Computed values

compound  symmetry  method  result  measured
orthorhombic Th₂Ru₃Ir₃B₄  Imm2, orthorhombic  BEEF-vdW  net spin moment 0.00 Bohr magnetons per atom  -
orthorhombic molybdenum(III) oxide  Fddd, orthorhombic  r2SCAN+U  ρ_calc 6.15 g/cm^3  -
orthorhombic strontium hexafluorogermanate  Pna2₁, orthorhombic  r²SCAN  E_form -3.31 eV/atom  -
half-Heusler ZrPdPb  -  r²SCAN  net spin moment 0.00 Bohr magnetons per atom  -
orthorhombic NaLiSr₂As₂  Ibam, orthorhombic  r²SCAN  E_form -1.10 eV/atom  -
rhombohedral RbScO₂  R3̄m, rhombohedral  HSE  mean atomic volume 14.6 Å³ per atom  RbScO2 (P63/mmc): volume 14.63 Å³/atom (diffraction)
orthorhombic lutetium oxychloride  Amm2, orthorhombic  r²SCAN  mean atomic volume 19.0 Å³ per atom  -
monoclinic Co₃Cr₂F₁₅  C2/c, monoclinic  r2SCAN+U fit to orders, Monte Carlo  Néel temperature from energy mapping 246 K  -
orthorhombic Cs₅GdTeSe₃  Pmn2₁, orthorhombic  GGA-PBE  calculated band-gap energy 1.65 eV  -
tetragonal sodium hexafluorostannate  P4₂/mnm, tetragonal  r²SCAN  E_form -2.94 eV/atom  -
monoclinic TlBa₂SbO₆  C2/m, monoclinic  DD-r2SCANH with spin-orbit coupling  smallest vertical gap relative to the band gap Eg, both from DD-r2SCANH 0.00 eV  -
orthorhombic K₂PtSe₂  Immm, orthorhombic  HSE  calculated band-gap energy 2.00 eV  -
orthorhombic lithium zinc silicate  Cmc2₁, orthorhombic  r²SCAN  E_form -2.48 eV/atom  -
tetragonal RbV₂S₂F  P4/mmm, tetragonal  r²SCAN  mean atomic volume 20.2 Å³ per atom  -
L21 ScPt₂In  -  r²SCAN  ρ_calc 13.01 g/cm^3; E_compound − E_competing phases 7 meV/atom; cohesive energy of the solid 5.46 eV/atom; density of states at the Fermi level 0.43 per eV per atom  -
Ag2ZnMnO4  P2/m  r²SCAN  mean atomic volume 12.0 Å³ per atom  -